compound & space group & case & method & remark & result & measured \\
\hline
Sc$_{2}$Na$_{2}$As$_{2}$O & I4/mmm, no. 139 & uniaxially strained by +1.2% along [001] & v2-sregTM & - & theoretical band gap 0.0 eV & - \\
TiTa3Nb2Ru6 & P4mm & - & r²SCAN & - & formation energy per atom -0.4 eV/atom & - \\
In4SiS3 & Pmmm & - & PET-OMAD-S (machine-learned potential) & - & V/N 21 Å^3/atom & - \\
C10Br22 & P-1 & - & r2SCAN+D3(BJ) & doubtful: the cells may differ in a second way, such as a distortion that only some of them made, so their differences needn't come from the stated change & theoretical band gap 0.0 eV & - \\
Cu$_{6}$SrF$_{8}$ & R-3, no. 148 & ε$_{biax}$ = +2.25% in the (0001) plane, all other strains zero & PBEsol & doubtful: the gap is so narrow that the bands may be inverted & hole conductivity effective mass (directional harmonic mean) 5.124 mₑ & - \\
AlZn$_{2}$Cu$_{5}$ & I4/mmm, no. 139 & - & r²SCAN & - & DOS within ~0.2 eV of E$_{F}$ 0.260 states/eV per atom; Hill shear modulus 47.78 GPa; Hill Young's modulus E$_{H}$ 128.9 GPa; c$_{11}$ 178.5 GPa; c$_{12}$ 111.6 GPa; c$_{13}$ 135.5 GPa & - \\
Ni$_{9}$TiZrY & R3m, no. 160 & biaxially strained by +1% in the (0001) plane & r²SCAN & - & strain perpendicular to the (0001) plane -0.751 % & - \\
Zn$_{2}$Sn$_{3}$CdO$_{6}$ & Cmm2, no. 35 & - & r2SCAN+D3(BJ) & - & theoretical density 5.690 g/cc; ⟨d$_{NN}$⟩ 2.068 angstrom; a 5.453 angstrom; b-axis length 16.47 angstrom; lattice constant c 4.517 angstrom; ⟨d$_{NN}$⟩ (Cd site, 4-fold coordination) 2.241 angstrom & - \\
LuSF & R-3m, no. 166 & [0001], [11-20] shear strain component = +1.12% & r2SCAN+D3(BJ)-ATM & doubtful & electron effective mass 0.54 mₑ & - \\
Li$_{14}$P$_{2}$N$_{6}$O$_{3}$ & P-3, no. 147 & biaxially strained by -2.4% in the (0001) plane & HSE06@PBE & - & theoretical minimum direct band gap 5.336 eV & - \\
orthorhombic potassium aluminate & - & biaxially strained by -0.8% in the (001) plane & LDA & - & V/N 13 Å^3/atom & unstrained KAlO2 (Pbca): volume 14.35 Å³/atom (diffraction) \\
W$_{3}$MoTe$_{8}$ & Imm2, no. 44 & biaxially strained by +2% in the (010) plane & r2SCAN+rVV10 & - & electron effective mass 0.55 mₑ & - \\
tetragonal CoBaS$_{2}$ & - & - & PET-OMat-S (machine-learned potential) & - & V/N 22 Å^3/atom & volume 23.32 Å³/atom (diffraction) \\
Zr$_{3}$HfBe$_{8}$ & Fmmm, no. 69 & - & r2SCAN+SOC & - & theoretical band gap 0.0 eV & - \\
ZnRbP & P-6m2, no. 187 & - & HSE06 & - & V/N 27 Å^3/atom & - \\
GeSb$_{2}$Te$_{4}$ (GST124) & - & freestanding sheet, uniaxial strain of +2% parallel to the shortest primitive vector, no Poisson relaxation & r²SCAN & - & hole conductivity effective mass (directional harmonic mean) 0.231 mₑ & - \\
NiCo$_{3}$Ti$_{2}$Si$_{4}$ & C222, no. 21 & - & HSE06 & - & theoretical band gap 0.0 eV & - \\
Co$_{2}$RhInC & P4/mmm, no. 123 & - & rSCAN & doubtful: a missing or small moment may come from starting with too little spin, or none & DOS within ~0.2 eV of E$_{F}$ 0.484 states/eV per atom & - \\
AlNb$_{2}$TiC$_{2}$ & P6$_{3}$/mmc, no. 194 & [1-100], [0001] shear strain component = +3.38% & HSE06 & - & DOS within ~0.4 eV of E$_{F}$ 0.228 states/eV per atom & - \\
Ba4ZnAg2Al & C2 & - & PBEsol & - & DOS within ~0.4 eV of E$_{F}$ 0.867 states/eV per atom; configurational energy relative to the ordered Pmm2 structure containing 50% unlike pairs -1.343 meV atom⁻¹ & - \\
WTiMo2Se8 & Imm2 & - & r2SCAN+rVV10 & - & DOS within ~0.4 eV of E$_{F}$ 0.293 states/eV per atom & - \\
C$_{38}$H$_{22}$ & P2$_{1}$/c, no. 14 & under 1 GPa & r2SCAN+D3(BJ) & without LO-TO splitting & maximum zone-center phonon frequency (no LO-TO splitting) 3230 cm-1 & - \\
Pt5ZnP & P4/mmm & at 2.5 GPa & r²SCAN & - & V/N 15 Å^3/atom & - \\
CuAlTe2 & I-42d & -2.25% uniaxial strain along [001] & PBEsol+D3 & - & hole conductivity effective mass (directional harmonic mean) 0.250 mₑ & - \\
NiPdNa$_{2}$H$_{6}$ & P-3m1, no. 164 & - & HSE06 & - & V/N 11 Å^3/atom & - \\
GaNi$_{2}$Co & P4/mmm, no. 123 & ε$_{biax}$ = -3% in the (001) plane, all other strains zero & AM05 & - & DOS within ~0.2 eV of E$_{F}$ 1.062 states/eV per atom; average Fermi velocity 2.245 10⁵ m/s; spin polarisation near the Fermi level -48.67 %; maximum site-projected spin moment 1.047 Bohr magnetons; E(ε) − E(0) 30.68 meV atom⁻¹; average in-plane stress (tensile positive) -15.66 GPa & - \\
monoclinic benzene (C$_{6}$H$_{6}$) & - & under 1 GPa & rVV10 & without LO-TO splitting & maximum zone-center phonon frequency (no LO-TO splitting) 3124 cm-1 & - \\
CH$_{4}$N$_{2}$O & P4/nmm, no. 129 & - & PBEsol & - & theoretical band gap 4.8 eV & - \\
CuZrMg$_{2}$ & I4/mmm, no. 139 & - & HSE12s & - & theoretical band gap 0.0 eV & - \\
Zn3Se2Te & P3m1 & - & HSEsol & - & electron effective mass 0.12 mₑ & - \\
BaReF6 & R-3m & - & PBEsol & - & Hill shear modulus 22.32 GPa; Hill Young's modulus E$_{H}$ 58.97 GPa; c$_{11}$ 82.49 GPa; c$_{12}$ 41.32 GPa; c$_{13}$ 33.99 GPa; c$_{33}$ 112.4 GPa & - \\
Ca$_{6}$LiNa$_{2}$N$_{3}$S$_{3}$ & C2/m, no. 12 & - & PET-OMat-S (machine-learned potential) & - & formation energy per atom -1.1 eV/atom & - \\